## NaFeF3 in Pnma
HSE06 hybrid DFT results
calculated band gap: 3.34 eV

## intermetallic Ni₄Cu₃Zn(100) in I4/mmm, tetragonal, 4.0 Å film
HISS results
calculated band gap: 0.00 eV

## Ga5P2As3 in Imm2
r2SCAN0 results
calculated band gap: 2.71 eV
lab value: GaAs0.6P0.4 (alloy, F-43m): band gap = 1.91 eV (300 K)

## intermetallic PdNiCu₂(101̄0) in R3̄m, rhombohedral, 6.0 Å film
r2SCAN meta-GGA results
calculated band gap: 0.00 eV

## ordered InP₀.₈Sb₀.₂, film, in (010) orientation,, about 11 Å thick ({110} on the underlying cubic axes)
HSEsol results
calculated band gap: 0.93 eV

## intermetallic SnPb in I4̄m2, tetragonal
PBEsol+SOC results
calculated band gap: 0.00 eV

## GaAl₂B₂N₅(010) in Imm2, orthorhombic, 7.1 Å film
GW (G0W0 from r2SCAN) results
calculated band gap: 3.34 eV

## BaCoSi2 in Pmmn
HSE06 hybrid DFT results
calculated band gap: 0.00 eV

## Ca2Ni3CuSi2 in P3m1
HSE12s results
calculated band gap: 0.00 eV

## CdVO3 in Pnma, (100) surface, 7.1 Å film
HSE06 hybrid DFT results
calculated band gap: 2.37 eV

## intermetallic Pd₂Au₆Al, film, in (100) orientation,, about 14 Å thick (on the ordered crystal's own axes), with Ag for the outermost Au
r2SCAN meta-GGA results
calculated band gap: 0.00 eV

## intermetallic BaRh₄Sn₆ in I4̄2m, tetragonal
HSE06 hybrid DFT results
calculated band gap: 0.00 eV